Y3GaS6 (space group Cmc21) by DFT (r2SCAN) => shear modulus μ 33 GPa, E 85 GPa
KHf2Sb2O (space group P4/mbm) by DFT (r2SCAN) => surface energy of the most stable facet and termination 0.16 J m⁻², Φ (lowest-energy face, lowest-energy termination) 1.38 eV
AgInSnSe2S2 (space group Imma) by an optimally tuned hybrid (PBE-based) => tuned SR EXX fraction 23.5 %, spread of the Wannier function used for tuning 4.78 Å²
Li29MgZnO(CN2)15(NH2) (space group P1) by r²SCAN+rVV10 => shear modulus μ 14 GPa, E 39 GPa
Lu3Ti2Pt3 (space group P63/mcm), non-spin-polarized by DFT (r2SCAN) => atomic volume 19.4 Å3/atom
kagome FeSn by DFT (r2SCAN) => largest local moment 2.60 Bohr magnetons, magnetization 0.76 T, modulus of the electron spin polarization P(EF) 7 %, energy gain of the FM state over the most stable alternative spin configuration 12.3 meV per magnetic atom [expt.: ordered moment = 1.85 μB (hexagonal kagome (CoSn type), for Fe, 100 K)]
CsTa26S4 (space group P4/mmm) by DFT (r2SCAN) => formation energy per atom -0.30 eV per atom
orthorhombic BiNbO4 by DFT (PBEsol) => incompressibility 87 GPa